Simulation summary

Q: What does non-SCC DFTB+LJ (tight binding) give for BN [P-6m2, #187]?
A: The calculated minimum direct band gap is 3.934 eV.
Experiment gives BN (hexagonal (h-BN), P63/mmc) a smallest direct gap of 6.4 eV (film, 300 K, photocurrent spectroscopy).

Q: What does GGA-PBEsol give for the ZrTaSi4(110) surface [F222, #22] (6.4 Å film)?
A: The electron work function is 4.15 eV.